First-principles data

PET-OMat-S (machine-learned potential) predicts that ordered NbGe0.5Sn0.5 (P3m1) (remark: without LO-TO splitting) has a highest Γ-point phonon frequency of 219 cm⁻¹.
PBE+D3 gives BIn2Sb3 (Imm2) a mean atomic volume of 29.0 Å3/atom.
DFT (r2SCAN) predicts that AgAl2Co (P4/mmm) (-3% (001) biaxial strain, out-of-plane dimension fixed) has a magnetic moment of 0.13 Bohr magnetons per atom.
GFN1-xTB (tight binding) gives ordered W0.25Mo0.75S2 (Imm2) (remark: doubtful: it relaxed to a cell whose proportions differ from the given one's by over 8%) a direction-averaged hole mass mh (harmonic mean) of 0.942 m₀, a G_VRH of 27.92 GPa, an E_VRH of 71.80 GPa and a ν_VRH of 0.286.
PET-OMat-S (machine-learned potential) gives Co6SnGeC2 (P4/mmm) a lowest zone-center optical phonon frequency (negative if imaginary) of -68.71 cm⁻¹.
DFT-PBE predicts that HfSiC2 (P63mc) has a mean atomic volume of 13.3 Å3/atom.
DFT-PBE predicts that In2N5Sc2Y (R-3m) ((0001) in-plane biaxial strain of -0.8%) has a CBM effective mass of 0.34 m₀.
In the lab, NbN (Fm-3m) shows a volume of 10.57 Å³/atom (diffraction). PET-OMAD-S (machine-learned potential) predicts that NbN (niobium mononitride) (P63mc) has a mean atomic volume of 12.8 Å3/atom.
DFT-PBE gives Ge2O6SnTi (Fm-3m) (under 3 GPa) a mean atomic volume of 12.4 Å3/atom.
PBEsol+U gives O6Pb2SnTi (P4mm) a CBM effective mass of 0.40 m₀.
DFT-PBEsol gives CsNb2O7Tl (P4/mmm) (under 2 GPa) a D(E) averaged from about 0.4 eV below to about 0.4 eV above EF of 0.278 states/eV per atom.
DFT-PBEsol gives As2Bi2Zn4Zr (P4/mmm) a calculated bandgap energy of 0.00 eV.
DFT-PBE predicts that As2GaIn2P (P3m1) (remark: without LO-TO splitting) has a highest Γ-point phonon frequency of 334 cm⁻¹.
MACE-MPA-0 (machine-learned potential) gives AgGaMnPt (F-43m) (remark: without LO-TO splitting) a highest Γ-point phonon frequency of 174 cm⁻¹.
DFT-PBEsol gives ZrTiO4 (Pc) (on the lattice of HfZrO4) (remark: doubtful) a CBM effective mass of 1.62 m₀.
rSCAN predicts that Li2MnF6 (P-3m1) (+2% biaxial strain in the (0001) plane) has a magnetic moment of 0.33 Bohr magnetons per atom.